Computed values

When unstrained CaNb2O6 (Pbcn) is measured, the volume is 12.41 Å³/atom (diffraction). With PBEsol, we obtain for CaNb2O6 [P42/mnm] (-1.2% biaxial strain in the (001) plane) a volume of 12.3 Å³/atom.

With PBE, we obtain for Hf2ScKO6 [Amm2, no. 38] (at 8 gigapascals) a theoretical minimum direct energy gap of 3.761 eV.

Calculations on In5CuS4Se4 [Cmm2, no. 35] (-3% uniaxial deformation along [010]) with PBE yield an energy difference ΔE with respect to the unstrained lattice of 3.787 meV atom⁻¹ and a uniaxial stress (+ tensile, − compressive) of -1.448 GPa.

In the lab, unstrained MgSiO3 (Pbca) shows a volume of 10.40 Å³/atom (diffraction). Calculations on HT-clinoenstatite MgSiO3 (+0.5% uniaxial deformation along [100]) with PET-OMAD-S (machine-learned potential) yield a volume of 10.9 Å³/atom.